Calculated properties

| Formula | Symmetry | Case | Method | Remark | Result | lab value |
|---|---|---|---|---|---|---|
| SrZn2P | I-4m2 | - | optB88-vdW | - | density of states within about 0.2 eV of the Fermi energy 0.353 states/eV per atom; mean Fermi speed 5.599 10⁵ m/s | - |
| Ge3As4 | Fd-3m | - | OFR2 | - | average volume per atom 22 Å³/atom | - |
| HfTi2NbN4 | Pmm2 | - | HSE12+SOC | - | calculated band gap E_g 0.0 eV | - |
| Ta2WMoN4 | Amm2 | - | r2SCAN | - | density of states within about 0.2 eV of the Fermi energy 0.392 states/eV per atom | - |
| GaInAsN | P3m1 | - | PBEsol | - | formation energy from the elements 0.1 eV per atom | - |
| ordered Mg0.5Cd0.5S | P-4m2 | - | HSE06 | - | calculated minimum direct energy gap 3.034 eV | - |
| P4Se3 | R-3m | - | r2SCAN+rVV10 | - | formation energy from the elements 0.1 eV per atom | - |
| Cd3MgS3Se | R3m | - | PBEsol | - | C13 41.14 GPa; C33 91.01 GPa; C44 14.67 GPa; ν_H 0.366; polycrystalline longitudinal sound velocity 4.238 km s⁻¹; transverse elastic wave velocity in the polycrystal 1.945 km s⁻¹ | - |
| HfCoGe | P4/nmm | - | r2SCAN | without LO-TO splitting | maximum zone-center phonon frequency (no LO-TO splitting) 295 cm⁻¹ | - |
| ZrNBr | R-3m | - | r2SCAN+D3(BJ) | - | calculated minimum direct energy gap 2.355 eV | - |
| Cs3LaSc2S6 | Cm | - | HSE06 | doubtful: it includes the strain energy of another functional's geometry | formation energy from the elements -1.9 eV per atom | - |
| SiC | Pnnm | - | PBEsol | - | compression modulus 206 GPa | SiC (β (3C), F-43m): bulk modulus 211 GPa (298 K, from elastic constants) |
| Sr3CaRu4P4 | I4mm | - | PBEsol | doubtful: the cell and its end members may not have kept one structure | mixing energy relative to SrRuP and CaRuP in the P4/nmm structure 3.139 meV atom⁻¹ | - |
| MgCdSSe | P3m1 | - | PET-OMAD-S (machine-learned potential) | - | average lattice thermal conductivity at room temperature 7.884 W m-1 K-1; κ_lat ⊥ c at room temperature 8.604 W m-1 K-1; lattice thermal conductivity κ_L along c at room temperature 6.443 W m-1 K-1; directionally averaged lattice thermal conductivity at room temperature without isotope scattering 8.114 W m-1 K-1 | - |
| cubic Cu3N | - | - | r2SCAN | - | average volume per atom 14 Å³/atom | volume 13.87 Å³/atom (diffraction) |
| In4AlSb3P2 | Cm | - | PBEsol | doubtful: the gap is so narrow that the bands may be crossed or inverted | calculated band gap E_g 0.0 eV | - |
| LiTe2S | Cm | - | HSE06 | - | density of states within about 0.2 eV of the Fermi energy 0.251 states/eV per atom; mean Fermi speed 4.653 10⁵ m/s | - |
| La3Tl3Se2STe3 | Cm | - | optB88-vdW | doubtful | effective mass of electrons 1.29 m_0 | - |
| Al4CoNi | P2/m | - | HSE06 | - | density of states within about 0.4 eV of the Fermi energy 0.168 states/eV per atom; ω_max(Γ) of the simulation cell 469.5 cm⁻¹ | - |
| AlGa3C2O2 | Fmm2 | - | SCAN+rVV10 | - | calculated band gap E_g 1.2 eV | - |
| Ba4Y3LuO10 | Cm | (010) biaxial strain, ε = -2% | r2SCAN | - | longest Ba–X distance (X = first-shell neighbor) 2.938 Å; (010) out-of-plane strain 1.992 % | - |
| Cs4Cd2Se3S | Cm | - | r2SCAN | doubtful | harmonic mean of the directional hole effective masses 1.756 m_0 | - |
| MgO | R3m | - | HSE06 | - | average volume per atom 12 Å³/atom | MgO (Fm-3m): volume 9.34 Å³/atom (300 K, diffraction) |
| Ta2MoIr | P4/mmm | - | PBEsol | - | C13 190.8 GPa; C33 437.6 GPa; C44 96.61 GPa; ν_H 0.344; polycrystalline longitudinal sound velocity 4.850 km s⁻¹; transverse elastic wave velocity in the polycrystal 2.362 km s⁻¹ | - |
| TaTiMo2P4 | Amm2 | - | PBEsol | - | intrinsic resistivity at 300 K 29 uOhm cm | - |
| Li2Nb2Se3S | P3m1 | -3% [11-20] uniaxial strain | HSE06 | - | calculated band gap E_g 1.1 eV | - |
| Fe2AlSi | P4/mmm | - | r2SCAN | - | density of states within about 0.4 eV of the Fermi energy 0.808 states/eV per atom | - |
| alpha-SnS | - | - | HSE06 | - | calculated minimum direct energy gap 1.685 eV | smallest direct gap 1.39 eV (alpha-SnS, orthorhombic Pnma, single crystal, 27 K, spectroscopic ellipsometry) |
| MnHgSe2 | R-3m | - | r2SCAN | - | wavenumber of the lowest-lying optical phonon at the Brillouin zone centre (negative if imaginary) 11.48 cm⁻¹ | - |
| chalcopyrite MgGeP2 | - | at p = 1.5 GPa | PBEsol+D3(BJ) | - | wavenumber of the lowest-lying optical phonon at the Brillouin zone centre (negative if imaginary) 87.18 cm⁻¹ | - |
| TiNi2Pb | Fm-3m | - | LDA | - | compression modulus 182 GPa | - |
| Hf2Ti2O | P-3m1 | - | HISS | - | compression modulus 156 GPa | - |